Computed values

[DFT-PBE] ullmannite (nickel antimony sulfide): atomic volume = 17.6 A^3/atom [experiment: volume = 16.95 Å³/atom (diffraction)]
[DFT (r2SCAN)] Ag2BeSiO4 in I-4: atomic volume = 11.1 A^3/atom
[DFT (r2SCAN)] Re4B5 in P63/mmc: atomic volume = 10.1 A^3/atom
[r2SCAN+rVV10] RhHgPb in P4/mbm, NM calculation: atomic volume = 21.2 A^3/atom
[DFT-PBE] mawsonite (Cu6Fe2SnS8): atomic volume = 18.2 A^3/atom [experiment: volume = 18.22 Å³/atom (diffraction)]
[r2SCAN+D4] HgTe in Pnma: atomic volume = 33.5 A^3/atom [experiment: HgTe (F-43m): volume = 33.50 Å³/atom (diffraction)]
[r2SCAN+rVV10] Au2Sc5F21 in P-1: atomic volume = 15.5 A^3/atom
[DFT-PBE] RbYO2 in R-3m: atomic volume = 17.5 A^3/atom
[DFT (r2SCAN)] Gd3Tm3AuBi2 in P-62m: atomic volume = 28.4 A^3/atom
[DFT (r2SCAN)] TaReN in P4/nmm: atomic volume = 12.1 A^3/atom
[DFT (r2SCAN)] Rh4BeAl3 in I4/mmm: atomic volume = 12.6 A^3/atom
[DFT (r2SCAN)] hafnium oxysulfide in P213: atomic volume = 15.3 A^3/atom
[DFT (r2SCAN)] MoIr3 in Pmmn: atomic volume = 14.4 A^3/atom [experiment: MoIr3 (P63/mmc): volume = 14.29 Å³/atom (diffraction)]
[DFT (r2SCAN)] NaOsO3 in P-1: atomic volume = 12.0 A^3/atom
[DFT-PBE] Pr2NCl3 in Ibam: atomic volume = 24.8 A^3/atom
[hybrid DFT (HSE06)] K2GeSe3 in P-1: atomic volume = 33.0 A^3/atom
[DFT (r2SCAN)] CaAl2SiO6 in P-1: atomic volume = 10.6 A^3/atom
[r2SCAN+rVV10] ordered BeI1.5Br0.5 in P21: atomic volume = 30.4 A^3/atom
[DFT (r2SCAN)] LaEuHf2N4 in R-3m: atomic volume = 14.0 A^3/atom
[DFT (r2SCAN)] sodium europium molybdate in I-4m2: atomic volume = 14.9 A^3/atom
[r2SCAN+U] Mn3AsBr3 in Pm-3m: atomic volume = 23.7 A^3/atom
[DFT (r2SCAN)] LiAlCr2N4 in Pnnm: atomic volume = 7.8 A^3/atom
[r2SCAN+rVV10] Ag3BiS3 in P2/c: atomic volume = 23.2 A^3/atom
[r2SCAN+rVV10] Cd3AsI3 in Cm: atomic volume = 36.9 A^3/atom